Calculated properties

At the HSE06 hybrid DFT level, ScZr5 (space group P-62m) (remark: without LO-TO splitting) shows a highest zone-center phonon of 225 cm⁻¹. According to r2SCAN+rVV10, Rb2NiO2 (space group I4/mmm) has a magnetic moment of 0.4 μB per atom. According to r2SCAN meta-GGA, Ba2BiTaO6 (space group C2/m) (remark: without LO-TO splitting) has a highest zone-center phonon of 774 cm⁻¹. According to PET-MAD-S 1.6 (machine-learned potential), Zn4Se3S (space group P-43m) has a volume of 22 Å³ per atom. At the PET-OMat-S (machine-learned potential) level, B5P2AsBi2 (space group C2) shows a shear modulus (Hill average) of 96.58 GPa, a Young's modulus (Hill average) of 226.2 GPa, a highest zone-centre vibration of the computed cell of 712.3 cm⁻¹, a Poisson's ratio (Hill average) of 0.171, a longitudinal speed of sound in a polycrystal of 6.073 km/s and a transverse speed of sound in a polycrystal of 3.826 km/s. At the TM level, B2 RhGa shows a volume of 14 Å³ per atom. As measured, it has a volume of 13.55 Å³/atom (diffraction). According to PET-OMat-S (machine-learned potential), Bi2VO5 (space group Cmc21) has a volume of 15 Å³ per atom. At the LC-ωPBE level, In2GaAlP3Sb (space group Cm) shows a computed band gap of 5.2 eV. According to HSE12s+SOC, CaAuPtGe2 (space group I-4m2) has a density of states within about 0.2 eV of the Fermi level of 0.357 states/eV per atom. At the PET-OMAD-S (machine-learned potential) level, Ta2ZrV2N5 (space group P3m1) (remark: without LO-TO splitting) shows a highest zone-center phonon of 642 cm⁻¹. According to MACE-MPA-0+D3(BJ) (machine-learned potential), rhombohedral BiAlO3 (+2.4% biaxial strain in (11-20), no Poisson relaxation) has an energy relative to the unstrained cell of 11.18 meV/atom and a mean in-plane stress, positive in tension of 6.215 GPa. According to GGA-PBEsol, LaWN3 (lanthanum tungsten nitride) (space group Pmc21) has a lowest optical phonon at the zone centre (negative if imaginary) of -128.2 cm⁻¹. At the GGA-PBEsol level, YSc3In2N6 (space group P3m1) shows a hole mass (harmonic mean over directions) of 0.408 m_e, a shear modulus (Hill average) of 123.9 GPa, a Young's modulus (Hill average) of 306.2 GPa, an elastic constant C11 of 374.3 GPa and an elastic constant C12 of 109.2 GPa. At the AM05 level, Mg2Hg4Se5S (space group Cm) ((100)-plane biaxial strain: -0.75%) shows a computed smallest direct gap of 0.324 eV. At the DD-r2SCANH level, Y2H2SeS3 (space group Pm) (uniaxial strain ε = -0.75% along [010]) shows a computed band gap of 3.5 eV. According to HSE06 hybrid DFT, SrCuRuGe2 (space group I-4m2) has a density of states within about 0.2 eV of the Fermi level of 0.501 states/eV per atom. According to GGA-PBEsol, Al4P3Sb (space group Amm2) (uniaxial strain ε = -3.6% along [100]) has an energy relative to the unstrained cell of 10.03 meV/atom and a uniaxial stress, positive in tension of -3.967 GPa. According to DFT-LDA, CaRuO4F (space group C2/m) has a volume of 16 Å³ per atom. At the HSE06 hybrid DFT level, ScC3O6H3 (space group R3m) shows a computed band gap of 5.4 eV. According to DFT-LDA, InBiO4 (space group Cmcm) has a volume of 15 Å³ per atom. According to PET-MAD-S 1.6 (machine-learned potential), TaV5 (space group P-3m1) (remark: without LO-TO splitting) has a highest zone-center phonon of 252 cm⁻¹. According to DFT-LDA, Cu2Zn3 (space group R-3m) has a density of states within about 0.2 eV of the Fermi level of 0.206 states/eV per atom. At the r2SCAN meta-GGA level, CuGe2Bi3 (space group Imm2) shows a density of states within about 0.2 eV of the Fermi level of 0.185 states/eV per atom. According to DFT-LDA, CaSe (space group P63/mmc) has a volume of 30 Å³ per atom.